| Formula | Space group | System | Theory | Formation energy [eV/atom] | observed |
|---|---|---|---|---|---|
| HgGeB4C16N16 | P-3m1 | - | HSE06+D3 | 0.40 | - |
| Ni6Pt5 | P1 | spin polarisation off | r2SCAN meta-GGA | -0.01 | - |
| orthorhombic Y2Mo3O12 | Pbcn | - | r2SCAN+U | -2.62 | - |
| BiTiNbO6 | P1 | - | r2SCAN+rVV10 | -2.68 | - |
| Ta4NbV3 | Pmmm | - | r2SCAN meta-GGA | 0.00 | - |
| AuI3 | P21/c | - | r2SCAN+rVV10 | -0.03 | - |
| Ta2CCl2 | P-3m1 | - | r2SCAN meta-GGA | -1.09 | - |
| MgCdTe2 | P3m1 | - | r2SCAN+rVV10 | -0.77 | - |
| CsCl-type AgCd | - | - | r2SCAN meta-GGA | -0.07 | formation enthalpy = -18 kJ/mol |
| CaPdIn | Pnma | - | r2SCAN meta-GGA | -0.77 | - |
| LiHg2AlTe4 | Pmn21 | - | r2SCAN+rVV10 | -0.49 | - |
| La2HgO2S2 | C2/m | - | r2SCAN meta-GGA | -2.56 | - |
| NaCaMnH6 | F-43m | - | r2SCAN+rVV10 | -0.35 | - |
| Au2Sn3 | P63/mmc | - | r2SCAN meta-GGA | -0.08 | - |
| K2MgCl4 | I4/mmm | - | r2SCAN+rVV10 | -2.28 | - |
| Y2Pd4Ga3 | Cmce | - | r2SCAN meta-GGA | -0.88 | - |
| Sr2CdIn3 | P3m1 | - | r2SCAN+rVV10 | -0.55 | - |
| Ba3Sn2P4 | P21/c | - | r2SCAN+rVV10 | -0.96 | - |
| ZrAl2Si | I-4m2 | - | r2SCAN meta-GGA | -0.46 | - |
| wulfenite (PbMoO4) | I41/a | - | r2SCAN meta-GGA | -1.97 | formation enthalpy = -1049 kJ/mol (tetragonal) |
| Li2B | Cmcm | - | r2SCAN meta-GGA | -0.14 | - |
| Sc2NiAs | Amm2 | - | r2SCAN+rVV10 | -1.00 | - |
| ZnSbO2Cl | P21/m | - | r2SCAN+rVV10 | -1.49 | - |
| HgAu2SnSe3S | Cm | - | r2SCAN+rVV10 | -0.14 | - |